| formula | space group | system | method | remark | result | experimental value |
|---|---|---|---|---|---|---|
| KLaRu2O6 | P4/mmm | +2.4% shear strain between [110] and [001] | AM05 | doubtful | largest local spin magnetic moment μ_spin 0.001 μ_B | - |
| orthorhombic Tl₂ZnVF₇ (thallium zinc vanadium fluoride) | Ima2 | - | PBE+U | - | largest local spin magnetic moment μ_spin 1.900 μ_B | - |
| TiVO4 | Pmn21 | - | DFT-HSE06 | - | largest local spin magnetic moment μ_spin 0.773 μ_B | - |
| orthorhombic LuVHg intermetallic | Fmm2 | - | vdW-DF-cx | - | largest local spin magnetic moment μ_spin 2.708 μ_B | - |
| orthorhombic iron(III) oxyfluoride | Pmn2₁ | -1.2% biaxial strain in the (001) plane | PBEsol+U | - | largest local spin magnetic moment μ_spin 4.219 μ_B | unstrained FeOF (tetragonal, P42/mnm): ordered moment = 4.8 μB (for Fe, neutron diffraction) |
| orthorhombic Bi₂CoAlO₆ (bismuth cobalt aluminum oxide) | Pmm2 | -2.4% biaxial strain in the (001) plane | rev-vdW-DF2 | not the ground state | largest local spin magnetic moment μ_spin 2.811 μ_B; E(ε) − E(0) 12.67 meV per atom; mean in-plane stress σ_∥ (positive = tensile) -6.680 GPa | - |
| Ba2FeF6 | Cmce | - | PBE+U | - | largest local spin magnetic moment μ_spin 3.770 μ_B | Ba2FeF6 (I4/mmm): ordered moment = 3.46 μB (for Fe, 4.2 K) |
| rhombohedral CoZrO₃ (cobalt zirconium oxide) | R3c | on the lattice of MnZrO3 | PBE+U | doubtful: the run may have ended in a false, metastable or unconverged electronic or spin state | largest local spin magnetic moment μ_spin 2.719 μ_B | - |
| orthorhombic Ca₂CrNiO₅ (calcium chromium nickel oxide) | Ima2 | - | DFT-r2SCAN | - | largest local spin magnetic moment μ_spin 2.210 μ_B | - |
| tetragonal chromium orthoniobate | I4̄m2 | +0.5% biaxial strain in the (110) plane | LDA+U | - | largest local spin magnetic moment μ_spin 2.958 μ_B | - |
| grattarolaite (Fe₃PO₇) | - | +2.4% biaxial strain in the (0001) plane, other dimensions held | DFT (LDA) | not the ground state | largest local spin magnetic moment μ_spin 4.159 μ_B | unstrained Fe3PO7 (rhombohedral, non-centrosymmetric, R3m): ordered moment = 4.3 μB (powder, for Fe) |
| rhombohedral Fe₄Co₃ intermetallic | R3 | at 10 GPa | DFT-PBE | - | largest local spin magnetic moment μ_spin 2.435 μ_B | - |
| hexagonal Gd₂Ni₁₂As₇ (gadolinium nickel arsenide) | P6̄ | - | PBE+U | - | largest local spin magnetic moment μ_spin 6.910 μ_B | - |
| monoclinic Cd₄Mn₂Se₃Te₃ | Pm | -3.6% biaxial strain in the (001) plane, other dimensions held | RPBE | - | largest local spin magnetic moment μ_spin 4.189 μ_B | - |
| hexagonal gadolinium sesquioxide | P3̄m1 | - | PBEsol+U | - | largest local spin magnetic moment μ_spin 6.996 μ_B | - |
| tetragonal Ta₂Ni₂Ga intermetallic | P4/mbm | - | DFT-PBE | - | largest local spin magnetic moment μ_spin 0.000 μ_B | - |
| Li2Cu3F6 | C2/m | - | DFT-PBEsol | - | largest local spin magnetic moment μ_spin 0.349 μ_B | - |
| cubic La₆CoNi₆Al₁₆ intermetallic | Fm3̄m | - | DFT-PBE | - | largest local spin magnetic moment μ_spin 0.000 μ_B | - |
| Cr2S3O9 | P63/m | - | DFT-r2SCAN | - | largest local spin magnetic moment μ_spin 2.890 μ_B | - |
| orthorhombic K₃Fe₂O₄ (potassium iron oxide) | Fdd2 | - | DFT-r2SCAN | - | largest local spin magnetic moment μ_spin 3.880 μ_B | - |
| cubic VZr intermetallic | Pm3̄m | +2.4% uniaxial strain along [001] | DFT-PBEsol | - | largest local spin magnetic moment μ_spin 1.651 μ_B; E(ε) − E(0) 2.654 meV per atom; uniaxial normal stress (compression negative) 1.975 GPa | - |
| Sr2RuSnO6 | Fm-3m | - | DFT-PBEsol | doubtful | largest local spin magnetic moment μ_spin 1.364 μ_B | - |
| CoPd4C | P21/c | - | DFT-PBE | - | largest local spin magnetic moment μ_spin 1.300 μ_B | - |
| Sr2TiMnO6 | Fm-3m | - | revPBE | - | largest local spin magnetic moment μ_spin 2.295 μ_B | - |
| molysite (iron trichloride) | R3̄ | - | rVV10 | - | largest local spin magnetic moment μ_spin 3.687 μ_B | ordered moment = 4.3 μB (for Fe, 4.2 K, neutron diffraction) |
| hexagonal Cd₄CrAlO₇ (cadmium chromium aluminum oxide) | P6₃/mmc | - | PBE+U | - | largest local spin magnetic moment μ_spin 3.090 μ_B | - |
| LuHfCr7 | R-3m | - | DFT-PBE | - | largest local spin magnetic moment μ_spin 0.000 μ_B | - |
| triclinic K₂Fe₂Sn₂O₇ (potassium iron tin oxide) | P1̄ | - | PBE+U | - | largest local spin magnetic moment μ_spin 4.180 μ_B | - |
| orthorhombic Sr₂Sc₂CoO₆ (strontium scandium cobalt oxide) | Cmce | - | PBE+U | - | largest local spin magnetic moment μ_spin 2.570 μ_B | - |
| tetragonal LaFe₉Ga₄C (lanthanum iron gallium carbide) | I4/mcm | - | DFT-PBE | - | largest local spin magnetic moment μ_spin 2.230 μ_B | - |
| monoclinic BaVF₇ (barium vanadium fluoride) | P2₁/m | - | DFT-r2SCAN | - | largest local spin magnetic moment μ_spin 0.000 μ_B | - |
| monoclinic CoRu₂P₂O₁₀ | P2₁/c | - | DFT-r2SCAN | - | largest local spin magnetic moment μ_spin 2.690 μ_B | - |